Computed values

Within DFT (PBEsol), CdGeAs4P2 (P-6m2) (at 12 GPa) is found to have a theoretical band gap of 0.00 eV.

Within DFT (PBE), trigonal CuTiS2 (P-3m1, no. 164) is found to have a DOS within ~0.2 eV of EF of 0.650 states/eV per atom and a Fermi-surface average of vF of 3.192 10⁵ m/s.

Within DFT (PBEsol), cubic ordered Ta0.5Nb0.5W (F-43m, no. 216) (under 3 GPa pressure) is found to have a DOS within ~0.2 eV of EF of 0.643 states/eV per atom and a Fermi-surface average of vF of 7.303 10⁵ m/s.

A sheet of WMoSe4 (+1% biaxial strain in its plane) was studied in MACE-MPA-0 (machine-learned potential) (remark: without LO-TO splitting), where its highest phonon wavenumber at q = 0 (without LO–TO splitting) equals 314 1/cm.

Within AM05, monoclinic ordered Mg0.5Cd0.25Zn0.25O (Pm, no. 6) (under biaxial strain of -0.8% in the (001) plane) is found to have an effective mass of electrons of 0.25 m0.

Within DFT (PBEsol), monoclinic Ca2BiTaO6 (P21/c, no. 14) (under 4 GPa pressure) is found to have a V/N of 13.3 A^3/atom.

orthorhombic ordered Mg0.5Zn0.5F2 (Cmmm, no. 65) was studied in DFT (PBE), where its formation energy equals -2.92 eV/atom.

Ba2FeSnO6 (P4/mmm) (-0.75% uniaxial strain along [001]) was studied in PET-OMat-S (machine-learned potential), where its E_strain equals 0.464 meV per atom and its σ (uniaxial, tension positive) equals -1.397 GPa.

Be3MgS3Se (R3m) was studied in DFT (PBEsol) (remark: without LO-TO splitting), where its highest phonon wavenumber at q = 0 (without LO–TO splitting) equals 620 1/cm.

Within DFT-LDA, MnZnSb2O7 (C2) (-1.6% uniaxial strain along [010]) is found to have a net spin moment of 0.45 μB/atom.

rhombohedral ordered MgGe0.5Si0.5O3 (R3, no. 146) was studied in LAK, where its theoretical band gap equals 5.94 eV.

monoclinic AgCrMn3O8 (C2/m, no. 12) was studied in DFT (PBEsol) (remark: doubtful: the gap is so narrow that the bands may be crossed or inverted), where its theoretical band gap equals 0.02 eV.

Li5PS4Cl2 (Amm2) was studied in LAK, where its formation energy equals -1.47 eV/atom.

Ge2ZrSiO6 (Pmm2) was studied in MACE-MPA-0 (machine-learned potential), where its softest optical mode frequency at q = 0 (negative if unstable) equals -257.6 1/cm.

Au2S3 (Fdd2) was studied in LAK, where its theoretical band gap equals 0.42 eV.

trigonal ZrSe2 (P-3m1, no. 164) (at the lattice parameters of PtSe2) was studied in PBE+D3(BJ), where its average nearest-neighbor distance ⟨dNN⟩ equals 2.590 angstrom and its average distance from the Zr site to its 6 nearest neighbors equals 2.590 angstrom.

Within LDA (VWN), rhombohedral Zr6CN3 (R3, no. 146) is found to have a DOS within ~0.2 eV of EF of 0.622 states/eV per atom.

cubic NiWMoAl (F-43m, no. 216) was studied in DFT-LDA, where its theoretical band gap equals 0.00 eV.

Within DFT (PBEsol), trigonal GaAl2PAs2 (P3m1, no. 156) (under 1.5 GPa pressure) is found to have a lattice parameter along the a axis of 3.936 angstrom, a lattice constant c of 9.647 angstrom, a volumetric mass density of 3.907 g/cc, an average nearest-neighbor distance ⟨dNN⟩ of 2.393 angstrom, a shortest P–X distance (X in the first shell) of 2.349 angstrom and a longest P bond length in the first coordination shell of 2.386 angstrom.

Within PET-MAD-S 1.6 (machine-learned potential), trigonal ordered Sn0.2Si0.8C (P3m1, no. 156) is found to have a softest optical mode frequency at q = 0 (negative if unstable) of 102.6 1/cm.

Ni2GaAs (Pmc21) (-1% biaxial strain in the (001) plane) was studied in DFT (PBEsol), where its DOS within ~0.2 eV of EF equals 0.336 states/eV per atom, its E_strain equals 1.357 meV per atom and its half-trace of the in-plane stress tensor (compression negative) equals -1.719 GPa.

Within PET-MAD-S 1.6 (machine-learned potential), bixbyite La2O3 is found to have a V/N of 18.2 A^3/atom. When La2O3 (Ia-3) is measured, the volume is 18.62 Å³/atom (diffraction).

orthorhombic NbMoSe4 (Pmma, no. 51) (under 2 GPa pressure) was studied in rVV10, where its lattice parameter along the a axis equals 12.63 angstrom, its cell parameter along the b axis equals 3.403 angstrom, its lattice constant c equals 5.904 angstrom, its volumetric mass density equals 6.603 g/cc and its average nearest-neighbor distance ⟨dNN⟩ equals 2.582 angstrom.

Within revTPSS, orthorhombic FeCoMnNi (Pmmm, no. 47) (uniaxial strain ε = -1% along [100]) is found to have a DOS within ~0.2 eV of EF of 1.218 states/eV per atom, a Fermi-surface average of vF of 2.804 10⁵ m/s, a spin polarization near EF of 29.66 % and a highest spin moment of any atom of 1.836 Bohr magnetons.

B2 PtTi was studied in DFT-LDA, where its DOS within ~0.2 eV of EF equals 1.476 states/eV per atom and its Fermi-surface average of vF equals 3.788 10⁵ m/s.

MgCdSTe (P3m1) (+3% biaxial strain in the (0001) plane) was studied in PBE+D3(BJ), where its V/N equals 29.8 A^3/atom.

Within HSE06@PBE, monoclinic ordered CdS0.25Se0.5Te0.25 (Pm, no. 6) (uniaxial strain ε = +0.75% along [010]) is found to have a theoretical direct gap Eg,dir of 0.984 eV.

Within PET-MAD-S 1.6 (machine-learned potential), rhombohedral ordered Ga0.5Al0.5As0.5Sb0.5 (R3m, no. 160) (+2% biaxial strain in (10-10), no Poisson relaxation) is found to have a softest optical mode frequency at q = 0 (negative if unstable) of 63.07 1/cm.

orthorhombic ordered Sn0.125Si0.375Ge0.5 (Amm2, no. 38) (-3% biaxial strain in (001), no Poisson relaxation) was studied in DFT (PBE), where its half-trace of the in-plane stress tensor (compression negative) equals -5.182 GPa.

Within DFT (PBE), hexagonal Nb2MoN3 (P-6m2, no. 187) (uniaxial strain ε = -3% along [1-100]) is found to have a DOS within ~0.4 eV of EF of 0.363 states/eV per atom.

Within PET-MAD-S 1.6 (machine-learned potential), trigonal ZrMoCN (P-3m1, no. 164) (+3% biaxial strain in (0001), no Poisson relaxation) is found to have an E_strain of 34.68 meV per atom and a half-trace of the in-plane stress tensor (compression negative) of 15.23 GPa.

HgCdTe2 (R3m) was studied in DFT-LDA, where its V/N equals 34.3 A^3/atom.